[HSE06] hexagonal GdCl3: calculated direct gap E_g^dir = 5.30 eV
[HSE06] GaHo3O6 [Cmc2_1, #36] (remark: 4f levels left out): calculated direct gap E_g^dir = 5.47 eV
[HSE06] Rb2Se2 [P-62m]: calculated direct gap E_g^dir = 2.19 eV
[HSE06] Na2ZnGaF7 [Imma]: calculated direct gap E_g^dir = 6.44 eV
[HSEsol] GaZn2CuTe4 [I-42m, #121]: calculated direct gap E_g^dir = 1.74 eV, calculated fundamental gap including spin–orbit effects = 1.48 eV, mass per unit volume = 5.89 g/cc, signed distance to the hull of all other phases (positive above) = 3 meV atom⁻¹
[HSE06] Bi2CaS2F4 [I4/mmm, #139]: calculated direct gap E_g^dir = 2.95 eV
[HSE06] CaAl2S4 [Fddd]: calculated direct gap E_g^dir = 4.73 eV; vs experimental value: band gap = 4.83 eV (single crystal, 13 K, optical absorption)
[r2SCAN] PdNa2O2 [Immm, #71]: calculated direct gap E_g^dir = 2.17 eV
[HSE06] Cr4MnZnS8 [F-43m, #216]: calculated direct gap E_g^dir = 1.85 eV
[HSE06] AlSr3As3 [Cmce, #64]: calculated direct gap E_g^dir = 1.58 eV
[HSE06] Ta2Zn3O8 [C2/c, #15]: calculated direct gap E_g^dir = 5.40 eV, calculated fundamental gap including spin–orbit effects = 5.40 eV, mass per unit volume = 7.09 g/cc, signed distance to the hull of all other phases (positive above) = -14 meV atom⁻¹; vs experimental value: band gap = 4.5 eV (powder, UV-Vis diffuse reflectance)
[HSE06] In3SbTe3 [Cm, #8]: calculated direct gap E_g^dir = 0.76 eV, calculated fundamental gap including spin–orbit effects = 0.65 eV
[r2SCAN+rVV10] Ca6ZrSe8 [Fm-3m]: calculated direct gap E_g^dir = 1.99 eV
[HSE06] ZnLa2O4 [Pnma, #62]: calculated direct gap E_g^dir = 4.44 eV, calculated fundamental gap including spin–orbit effects = 4.39 eV
[HSE06] In5Ba2P5 [Pnma, #62]: calculated direct gap E_g^dir = 0.86 eV, calculated fundamental gap including spin–orbit effects = 0.86 eV
[HSE06] SrTa2O6 [Pm-3]: calculated direct gap E_g^dir = 3.58 eV, calculated fundamental gap including spin–orbit effects = 3.46 eV; vs experimental value: SrTa2O6 (orthorhombic, Pnma): band gap = 4.4 eV